Computed values

With B1WC, we obtain for MgAl2ZrO6 (P-3m1, No. 164) a calculated smallest direct gap of 3.152 eV.
Calculations on Cu2In2SO3 (Cm, No. 8) with RPA@r²SCAN (remark: doubtful: the cells may differ in a second way, such as a distortion that only some of them made, so their differences needn't come from the stated change) yield an alloy formation enthalpy from the R-3m parent compounds CuInO2 and CuInS2 of 96.19 meV per atom.
Calculations on Ga6ScAlO12 (R-3, No. 148) with r²SCAN+D3(BJ)-ATM yield a low-frequency dielectric constant of 20.
With SevenNet-0 (machine-learned potential), we obtain for V2Ni (C2/m, No. 12) a mean atomic volume of 13 Å³/atom.
With r2SCAN, we obtain for SrHg3Ga (I4mm) (-1.5% uniaxial strain along [100]) a minimum optical phonon frequency ω_min at the Γ point (imaginary modes negative) of 24.56 1/cm.
Calculations on Li7TaO6 (R3, No. 146) (+1.2% strain applied along the [0001] axis) with PET-MAD-S 1.6+D3(BJ) (machine-learned potential) yield a strain energy per atom of 0.620 meV per atom and a uniaxial stress (+ tensile, − compressive) of 1.875 GPa.
Calculations on VNIBr3 (P-1, No. 2) with rVV10 yield a minimum optical phonon frequency ω_min at the Γ point (imaginary modes negative) of 35.40 1/cm.
Calculations on Sc3Cu2Zn (P4/mmm, No. 123) (-0.5% strain applied along the [110] axis) with rMS-RPBEl yield a mean atomic volume of 18 Å³/atom.
Calculations on Y3PdAg2 (P-3m1, No. 164) with PET-OMAD-S (machine-learned potential) yield a bulk modulus of 78 GPa.
With MGGAC, we obtain for MgZnO2 (R3m) (at 5 GPa) a calculated smallest direct gap of 2.444 eV. In the lab, MgZnO2 (alloy, P63mc) shows a band gap of 4.5 eV (film).
Calculations on TiMoCu2 (Imm2, No. 44) (at the lattice parameters of TiMoAl2) with HSE06 yield a calculated bandgap energy of 0.0 eV.
With PBEsol+D3, we obtain for K2CaZnF6 (Fm-3m, No. 225) a directionally averaged hole effective mass (harmonic mean) of 2.019 m0.
With PET-OMat-S (machine-learned potential), we obtain for Ga2AlP2Sb (I-4m2, No. 119) (pressure: 3 GPa) a mean atomic volume of 23 Å³/atom.
With DD-r²SCANH, we obtain for InAl3As4 (P-43m) a calculated bandgap energy of 2.3 eV.
With vdW-DF3-opt2, we obtain for BaPdSe2O6 (C2/c) a calculated bandgap energy of 1.6 eV. In experiments on it, the band gap is 2.15 eV (powder, diffuse reflectance absorption edge).
Calculations on LuWN3 (P21/m) with r2SCAN yield a directionally averaged hole effective mass (harmonic mean) of 0.731 m0, a G_VRH of 46.77 GPa, a VRH Young's modulus of 119.2 GPa, a Poisson's ratio (Voigt–Reuss–Hill average) of 0.274 and a polycrystalline longitudinal sound velocity of 4.075 km/s.
Calculations on NbPdGeSi (Pmn2_1, No. 31) with PBEsol (remark: without LO-TO splitting) yield a maximum zone-center phonon frequency (no LO-TO splitting) of 361 1/cm.
With SevenNet-l3i5 (machine-learned potential), we obtain for Mo2Al (P-3m1, No. 164) a G_VRH of 30.23 GPa, a VRH Young's modulus of 86.50 GPa, a C11 of 287.6 GPa, a C12 of 179.2 GPa, a C13 of 170.2 GPa and a C33 of 262.5 GPa.
With AM05, we obtain for GaAlSb2 (Pmm2, No. 25) (remark: doubtful: it includes the strain energy of another functional's geometry) a ΔH_f of -0.1 eV/atom.
With MS0, we obtain for Ca4AsPF2 (Pmm2, No. 25) an average electron effective mass of 0.35 m0.
Calculations on Sr2TiGaN (P4/mmm, No. 123) with LDA yield a calculated bandgap energy of 0.0 eV.
With r2SCAN, we obtain for TiNiRu5 (P4/mmm, No. 123) a ΔH_f of 0.2 eV/atom.
With HSE06, we obtain for AcAg2BS4 (I222, No. 23) (-2.4% strain applied along the [100] axis) (remark: doubtful) a strain energy per atom of 2.919 meV per atom and a uniaxial stress (+ tensile, − compressive) of -1.919 GPa.
Calculations on Sc2InYN4 (P4mm, No. 99) with PBEsol yield a G_VRH of 119.3 GPa, a VRH Young's modulus of 293.7 GPa, a C11 of 368.1 GPa, a C12 of 78.61 GPa and a C13 of 118.2 GPa.
With r2SCAN, we obtain for CuScS2 (I-42d, No. 122) ([001], [110] shear strain component = +1.12%) a low-frequency dielectric constant of 10.
Calculations on VCo3Al2 (P4/mmm, No. 123) (+1.2% strain applied along the [001] axis) with LDA (VWN) yield a DOS within ~0.2 eV of E_F of 1.083 states/eV per atom, a degree of spin polarisation around E_F of 11.86 % and a largest on-site spin moment of 0.428 μ_B.
Calculations on Ag3TaSSe3 (R3m) with PET-MAD-S 1.6+D3(BJ) (machine-learned potential) yield a C44 of 13.91 GPa, a Poisson's ratio (Voigt–Reuss–Hill average) of 0.340, a polycrystalline longitudinal sound velocity of 2.454 km/s, a polycrystalline transverse sound velocity of 1.209 km/s and a Debye temperature from elastic constants of 132.0 K.
With BEEF-vdW, we obtain for BaCuSn3 (I4mm, No. 107) a DOS within ~0.2 eV of E_F of 0.307 states/eV per atom.
With r2SCAN, we obtain for CaGa2SiN4 (I-42m, No. 121) a low-frequency dielectric constant of 11.
With rVV10, we obtain for ZnSb2S (R3m, No. 160) (remark: doubtful: it relaxed to a cell whose proportions differ from the given one's by over 8%) a mean atomic volume of 29 Å³/atom.
Calculations on Cr2Rh (Fd-3m, No. 227) with PBEsol+SOC yield a DOS within ~0.2 eV of E_F of 0.804 states/eV per atom.
Calculations on Fe2Pt (Cmmm, No. 65) with WC yield a calculated bandgap energy of 0.0 eV.